Simulation summary

With AM05, we obtain for W₂MoSi₆ (C222) a bulk modulus of 241 GPa.
With vdW-DF, we obtain for YScIn₂N₄ (Fmmm) (+1.5% uniaxial strain along [010]) a mean electron effective mass of 0.16 m_e.
Calculations on SnHfSiO₆ (P2) (+1.5% uniaxial strain along [010]) with DFT-LDA yield a volume of 19.6 Å³/atom.
With r2SCAN+D3(BJ)-ATM, we obtain for CaZnO₂ (R-3m) (R-3m order with 25% unlike pairs) a volume of 11.5 Å³/atom.
With RPBE, we obtain for Co3S4 (Fd-3m) a density of states within about 0.4 eV of the Fermi level of 0.665 states/eV per atom.
With GGA-PBEsol, we obtain for a 2D form of NbMoS₄ a mean distance to the nearest neighbour of 2.409 Å, a height between the outermost atoms of 3.117 Å, a lattice constant a of 3.233 Å, a lattice constant b of 5.604 Å and a mean distance from the Nb site to its 6 nearest neighbours of 2.442 Å.
Calculations on AgIn (C2/m) with r2SCAN meta-GGA yield a volume of 20.9 Å³/atom.
With DFT-LDA, we obtain for TiNbS₄ (P2₁/c) a density of states within about 0.4 eV of the Fermi level of 0.476 states/eV per atom.
Calculations on NaBiSSe (R3m) with GGA-PBE yield a lowest optical phonon at the zone centre (negative if imaginary) of 72.92 cm⁻¹.
Calculations on Cd₂ZnTe₃ (P-3m1) (on the lattice of Pb2ZnTe3) with GGA-PBE yield a mean distance to the nearest neighbour of 3.127 Å and a mean distance from the Cd site to its 6 nearest neighbours of 3.198 Å.
With GGA-PBEsol, we obtain for AuCdSn8 (C222) a lattice constant a of 6.612 Å, a lattice constant b of 11.79 Å, a lattice constant c of 6.590 Å, a density of 8.141 g/cm³ and a mean distance to the nearest neighbour of 2.879 Å.
With PET-OMAD-S+D3(BJ) (machine-learned potential), we obtain for antimony sulfoiodide (SbSI) (Pnma) (+0.75% uniaxial strain along [001]) a volume of 26.4 Å³/atom. In experiments on unstrained SbSI (Pnma), the volume is 29.73 Å³/atom (diffraction).